DFT results

crystal; space group; case; functional; result; measured
AuIn₂SbTe₂; I4̄m2, No. 119; -; r2SCAN; "density 6.530 g/cm³; mean distance to the nearest neighbour 2.784 Å; lattice constant a 4.603 Å; lattice constant c 19.29 Å; mean distance from the Au site to its 4 nearest neighbours 2.743 Å"; -
ordered LaZnGe₀.₅Sn₀.₅; P6̄m2, No. 187; -; PBEsol; "density 6.949 g/cm³; mean distance to the nearest neighbour 2.775 Å; lattice constant a 4.364 Å; lattice constant c 8.691 Å; mean distance from the La site to its 12 nearest neighbours 3.327 Å"; -
diyttrium carbide; P6₃/mmc, No. 194; -; r2SCAN; "density 4.515 g/cm³; mean distance to the nearest neighbour 2.474 Å; lattice constant a 3.589 Å; lattice constant c 12.52 Å; shortest distance from Y to another atom 2.474 Å"; -
normal spinel magnesium orthotitanate; -; -; r2SCAN; "density 3.633 g/cm³; mean distance to the nearest neighbour 1.910 Å; lattice constant a 8.372 Å; mean distance from Ti to its 4 nearest neighbours 1.844 Å"; density 3520 kg/m³ (cubic), a = 8.42 Å
Cu₂CdSiSe₄; I4̄2m, No. 121; -; r2SCAN; "density 5.410 g/cm³; mean distance to the nearest neighbour 2.378 Å; lattice constant a 5.735 Å; lattice constant c 10.89 Å; mean distance from the Si site to its 4 nearest neighbours 2.306 Å"; -
Lu3AgGa2; P4/mmm; -; r2SCAN; "density 10.02 g/cm³; mean distance to the nearest neighbour 3.015 Å; lattice constant a 3.485 Å; lattice constant c 10.54 Å; mean distance from the Lu site to its first shell of neighbours 3.185 Å"; -
ordered Hf₀.₂₅Ti₀.₇₅Ir; Imm2, No. 44; -; r2SCAN; "density 14.61 g/cm³; mean distance to the nearest neighbour 2.671 Å; lattice constant a 5.920 Å; lattice constant b 6.939 Å; lattice constant c 6.038 Å; mean distance from Ti to its 14 nearest neighbours 2.917 Å"; -
V₃MoSi₂; Cmmm, No. 65; -; r2SCAN; "density 6.334 g/cm³; mean distance to the nearest neighbour 2.538 Å; lattice constant a 4.028 Å; lattice constant b 11.81 Å; lattice constant c 3.362 Å; mean distance from the V site to its 12 nearest neighbours 2.681 Å"; -
Al₂Si₂O₇; C2/m, No. 12; -; HSE06; "density 3.447 g/cm³; mean distance to the nearest neighbour 1.665 Å; lattice constant a 5.943 Å; lattice constant b 7.997 Å; lattice constant c 4.628 Å; β of the conventional cell 103.3 °"; Al2Si2O7 (metakaolinite): density 2.6 g/cm³ (298 K)
Ge2S3Te; P3m1; -; r2SCAN+rVV10; "density 4.730 g/cm³; mean distance to the nearest neighbour 2.511 Å; lattice constant a 3.440 Å; lattice constant c 12.64 Å; mean distance from the Ge site to its first shell of neighbours 2.408 Å"; -
In5GaAs6; P-4m2; -; r2SCAN; "density 5.503 g/cm³; mean distance to the nearest neighbour 2.603 Å; lattice constant a 4.266 Å; lattice constant c 18.13 Å; mean distance from the As site to its 4 nearest neighbours 2.615 Å"; -
LiVCoAl; F4̄3m, No. 216; -2.4% biaxial strain in the (001) plane; HSE06; "density 5.345 g/cm³; mean distance to the nearest neighbour 2.440 Å; shortest distance from Co to its first shell of neighbours 2.440 Å; longest distance from Co to its first shell of neighbours 2.440 Å; strain normal to the (001) plane 1.912 %"; -
Zr₂VIn; P4/mmm, No. 123; -; PBEsol; "density 7.392 g/cm³; mean distance to the nearest neighbour 2.891 Å; lattice constant a 3.397 Å; lattice constant c 6.778 Å; mean distance from the V site to its 8 nearest neighbours 2.839 Å"; -
ScBN₂; R3m, No. 160; -; r2SCAN; "density 3.506 g/cm³; mean distance to the nearest neighbour 1.723 Å; lattice constant a 3.000 Å; lattice constant c 30.54 Å; mean distance from the B site to its 4 nearest neighbours 1.734 Å"; -
ordered Mg₀.₅Zn₀.₅GeO₃; C2/c, No. 15; -; r2SCAN; "density 4.974 g/cm³; mean distance to the nearest neighbour 1.798 Å; lattice constant a 9.701 Å; lattice constant b 9.017 Å; lattice constant c 5.175 Å; β of the conventional cell 102.5 °"; -
LuFe₂Si₂; I4/mmm, No. 139; -; PBEsol; "density 8.129 g/cm³; mean distance to the nearest neighbour 2.385 Å; lattice constant a 3.866 Å; lattice constant c 9.369 Å; mean distance from the Lu site to its 18 nearest neighbours 3.066 Å"; a = 3.875, c = 9.869 Å (powder X-ray diffraction)